Computed values

1. Hf2SnGeO8 (Cmmm), -1.5% biaxial strain in the (010) plane: DFT-PBEsol volume 11.3 Å^3/atom
2. SnZrSe$_{2}$Te$_{2}$, 2D sheet: DFT (LDA) electronic density of states near the Fermi level (within about 0.2 eV) 0.245 states/eV per atom
3. tetragonal Fe$_{2}$NiB (No. 82), +1% (001) biaxial strain: DFT-PBEsol electronic density of states near the Fermi level (within about 0.4 eV) 0.908 states/eV per atom, degree of spin polarisation around E$_{F}$ -23.38 %, maximum spin magnetic moment on a single atom 1.944 μB, avg. in-plane stress (+ = tension) 4.399 GPa
4. TiMoIr3Co3 (P-4m2, #115), +1% equibiaxial strain in (001): PET-MAD-S 1.6 (machine-learned potential) energy relative to the unstrained structure 3.500 meV/atom, avg. in-plane stress (+ = tension) 4.268 GPa
5. Nb$_{2}$Se$_{3}$S, 2D sheet, both in-plane lattice constants changed by +0.75%: GFN1-xTB (tight binding) electronic density of states near the Fermi level (within about 0.2 eV) 1.380 states/eV per atom, energy relative to the unstrained structure 0.738 meV/atom, mean in-plane 2D stress (positive = tensile) 0.466 N/m
6. orthorhombic VHf$_{2}$NbO$_{8}$ (No. 35): TPSS (remark: doubtful: it includes the strain energy of another functional's geometry) E$_{f}$ -2.97 eV atom⁻¹
7. hexagonal molybdenum mononitride (MoN) (No. 194), +0.8% (10$\bar{1}$0) biaxial strain: DFT (r2SCAN) electronic density of states near the Fermi level (within about 0.2 eV) 0.374 states/eV per atom
8. tetragonal potassium niobium oxide, -2.4% (001) biaxial strain: GW (G₀W₀@LDA) theoretical minimum direct band gap 4.285 eV
9. tetragonal Ba$_{2}$HfPbO$_{6}$ (No. 123), uniaxial strain ∥ [001]: +1.2%: DFT (r2SCAN) energy relative to the unstrained structure 1.583 meV/atom, uniaxial stress σ (positive in tension) 2.750 GPa
10. orthorhombic Y$_{3}$Sc$_{3}$FeSb$_{2}$ (No. 38), +2% [010] uniaxial strain, lateral dimensions fixed: vdW-DF-C09 electronic density of states near the Fermi level (within about 0.2 eV) 1.037 states/eV per atom, energy relative to the unstrained structure 3.264 meV/atom, uniaxial stress σ (positive in tension) 2.125 GPa
11. monoclinic Cs$_{2}$SiSe$_{4}$ (No. 12): r2SCAN0 theoretical minimum direct band gap 3.803 eV
12. Al5PAs2Sb2 (Imm2), on the lattice of Ga5PAs2Sb2: DFT-PBE electron band mass 0.36 m0
13. monoclinic Ga$_{3}$AlSb$_{2}$As$_{2}$ (No. 8): WC (remark: doubtful: it includes the strain energy of another functional's geometry) E$_{f}$ -0.21 eV atom⁻¹
14. tetragonal TiHfCN (No. 123), uniaxial strain ∥ [001]: -0.8%: PET-OMAD-S (machine-learned potential) lowest zone-center optical phonon frequency (negative if imaginary) 224.3 cm^-1
15. Na3SbSeS3 (R3m), -2.25% biaxial strain in the (0001) plane, other dimensions held: DFT-PBE m$_{h}$* (harmonic average over directions) 0.913 m0, energy relative to the unstrained structure 3.806 meV/atom, avg. in-plane stress (+ = tension) -1.165 GPa
16. monoclinic titanium orthosilicate (TiSiO$_{4}$) (No. 3), uniaxial strain ∥ [001]: -3%: DFT-PBEsol lowest zone-center optical phonon frequency (negative if imaginary) 36.72 cm^-1
17. InGaO$_{3}$ II: DFT-PBEsol E$_{f}$ -1.79 eV atom⁻¹
18. monoclinic K$_{2}$MgHfO$_{4}$ (No. 12), +2% [001] uniaxial strain, lateral dimensions fixed: DFT-PBEsol electron band mass 0.78 m0
19. Sc3Ga2N5 (I4/mmm): DFT (r2SCAN) theoretical minimum direct band gap 0.843 eV
20. AlB2P3 (Cmcm), at 6 GPa: rev-vdW-DF2 a 3.345 Å, cell parameter along the b axis 18.22 Å, c-axis lattice parameter 5.922 Å, density 2.604 g/cm3, mean nearest-neighbour (NN) spacing 1.902 Å, shortest B–neighbor distance in the first coordination shell 1.827 Å
21. GdTlIn8Se6 (I4/m): PBE+U maximum spin magnetic moment on a single atom 6.870 μB
22. TiWCo4 (F-43m), -1% uniaxial strain along [110]: DFT-PBE density 10.76 g/cm3, mean nearest-neighbour (NN) spacing 2.457 Å, shortest Ti–neighbor distance in the first coordination shell 2.724 Å, maximum first-shell bond length around titanium 2.867 Å, mean transverse normal strain 0.288 %
23. NiAs-type CrSb (P63/mmc): DFT (LDA) volume 18.5 Å^3/atom; vs experimental value: volume 19.88 Å³/atom (diffraction)
24. tetragonal NaLiClI (No. 123): HSE06@PBE theoretical band-gap energy 5.25 eV
25. orthorhombic Ta$_{3}$Mo$_{5}$ (No. 47), +1.5% (010) biaxial strain: EAM (force field) volume 16.6 Å^3/atom
26. trigonal GaAlSb$_{2}$ (No. 156): DFT (LDA) volume 28.3 Å^3/atom
27. trigonal SrZn$_{2}$CO (No. 156): SevenNet-l3i5 (machine-learned potential) lowest zone-center optical phonon frequency (negative if imaginary) 18.20 cm^-1
28. tetragonal SRO (No. 140): DFT-PBE E$_{f}$ -1.80 eV atom⁻¹
29. orthorhombic AgV$_{6}$O$_{15}$F (No. 38): DFT (r2SCAN) maximum spin magnetic moment on a single atom 0.000 μB
30. rhombohedral Li$_{2}$BrI (No. 160): DFT-PBEsol (remark: doubtful) m$_{h}$* (harmonic average over directions) 0.824 m0
31. cubic perovskite CaSnO3 (Pm-3m): DFT-PBEsol electron band mass 0.22 m0
32. β-diniobium nitride, +2.4% (0001) biaxial strain: DFT-PBEsol electronic density of states near the Fermi level (within about 0.2 eV) 0.417 states/eV per atom, energy relative to the unstrained structure 20.61 meV/atom, avg. in-plane stress (+ = tension) 10.00 GPa